Q: What does WC give for trigonal NaCrSe2 (P-3m1) (at p = 1.5 GPa)?
A: The magnetic moment is 0.8 μB/atom.
As measured, NaCrSe2 (R-3m) at ambient pressure has a saturation moment per atom of 0.75 μB (single crystal, in a saturating field, 2 K, SQUID magnetometry).

Task: estimate the GGA-PBEsol result for orthorhombic CoNi5 (Cmmm).
Answer: magnetic moment 0.8 μB/atom

Task: estimate the LDA result for monoclinic CrMn2Br6 (C2/m).
Answer: magnetic moment 1.6 μB/atom

Q: What does WC give for cubic dinickel orthosilicate (Fd-3m) (-0.5% strain applied along the [111] axis)?
A: The magnetic moment is 0.6 μB/atom.

Q: What does r2SCAN+rVV10 give for trigonal VInSbF6 (P3) (uud spin arrangement)?
A: The magnetic moment is 0.1 μB/atom.

Task: estimate the HSE06+D3(BJ) result for trigonal W2VS5Te (P3m1) (keeping the W2ZrS5Te lattice).
Answer: magnetic moment 0.1 μB/atom

Q: What does GGA-PBEsol give for rhombohedral MnRu2Li (R-3m) (at p = 3 GPa)?
A: The magnetic moment is 0.0 μB/atom.

Q: What does HSE give for cubic Ti3PbO (Pm-3m)?
A: The magnetic moment is 0.9 μB/atom.

Task: estimate the GGA-PBEsol result for hexagonal Fe2Pd7 (P-62m) (keeping the Fe2Ni7 lattice).
Answer: magnetic moment 0.9 μB/atom

Q: What does r²SCAN give for cubic Pt7Ni (Fm-3m)?
A: The magnetic moment is 0.4 μB/atom.

Task: estimate the SOGGA11 result for orthorhombic Sr2Fe3O5 (Cmmm) (magnetic moments reversed on every other (100) plane).
Answer: magnetic moment 0.0 μB/atom

Task: estimate the LC-ωPBE result for tetragonal Li2BaCrO4 (I-42m) (keeping the Li2SrCrO4 lattice).
Answer: magnetic moment 0.2 μB/atom

Q: What does r²SCAN give for cubic MnCo2Ge (Fm-3m) (biaxially strained by -0.8% in the (001) plane)?
A: The magnetic moment is 1.3 μB/atom.
Experimentally, unstrained MnCo2Ge (Fm-3m) has a saturation moment per atom of 1.27 μB (magnetisation measurement).

Q: What does r²SCAN give for monoclinic KFeSe2 (C2/c)?
A: The magnetic moment is 0.0 μB/atom.

Task: estimate the r²SCAN result for ZnIrF6 (P-31c).
Answer: magnetic moment 0.1 μB/atom

Task: estimate the GAM result for Mn3FeNi4 (P2/m).
Answer: magnetic moment 2.1 μB/atom

Q: What does HSE12 give for cubic Ba2PtNiO6 (Fm-3m)?
A: The magnetic moment is 0.4 μB/atom.

Q: What does optPBE-vdW give for Co2FeSi (Fm-3m)?
A: The magnetic moment is 1.3 μB/atom.
As measured, it has a saturation moment per atom of 1.492 μB (L2_1 Heusler, 5 K, SQUID magnetometry).

Task: estimate the r²SCAN result for Heusler TiCo2Al (Fm-3m) (+3% uniaxial strain along [001], other dimensions held).
Answer: magnetic moment 0.2 μB/atom
As measured, unstrained TiCo2Al (Fm-3m) has a saturation moment per atom of 0.177 μB (at 4.2 or 5 K).

Q: What does EV93 give for rhombohedral BaMoCl6 (R-3)?
A: The magnetic moment is 0.2 μB/atom.

Task: estimate the HSE result for orthorhombic KVHFI2 (Pmmm).
Answer: magnetic moment 0.3 μB/atom

Task: estimate the AM05 result for orthorhombic Mn3FeZn2Al2 (Fmmm).
Answer: magnetic moment 1.2 μB/atom

Q: What does GGA-PBEsol give for TiMoTaO6 (P-31c) (-1.5% uniaxial strain along [11-20])?
A: The magnetic moment is 0.3 μB/atom.

Task: estimate the GGA-PBEsol result for orthorhombic Fe3Co5 (Pmm2) (keeping the Ir3Co5 lattice) (remark: doubtful: a control may not isolate what it is meant to, or may not be quite as described).
Answer: magnetic moment 2.0 μB/atom

Task: estimate the LDA (VWN) result for PrScSb (I4/mmm).
Answer: magnetic moment 1.1 μB/atom

Q: What does r²SCAN give for cubic Rh7Co (Fm-3m) (remark: not the ground state)?
A: The magnetic moment is 0.5 μB/atom.

Q: What does optB86b-vdW give for Mo2Co5Rh (Amm2)?
A: The magnetic moment is 0.2 μB/atom.

Task: estimate the GGA-PBEsol result for orthorhombic CrPt (Pmma) (biaxially strained by -3% in the (001) plane).
Answer: magnetic moment 0.0 μB/atom

Task: estimate the GGA-PBEsol result for rhombohedral Co5Pt2Pd (R3m) (magnetic moments reversed on every other (11-20) plane).
Answer: magnetic moment 0.0 μB/atom

Task: estimate the HSE result for orthorhombic SrCuO2 (Cmcm) (+2% strain applied along the [010] axis).
Answer: magnetic moment 0.2 μB/atom

Task: estimate the GGA-PBEsol result for inverse Heusler Mn2CoGe (F-43m) (biaxially strained by -1.5% in the (001) plane).
Answer: magnetic moment 0.8 μB/atom
Experiment gives unstrained Mn2CoGe (F-43m) a saturation moment per atom of 0.7475 μB (polycrystal, 5 K, SQUID).

Task: estimate the HSE result for hexagonal Fe3As (P63/mmc).
Answer: magnetic moment 2.2 μB/atom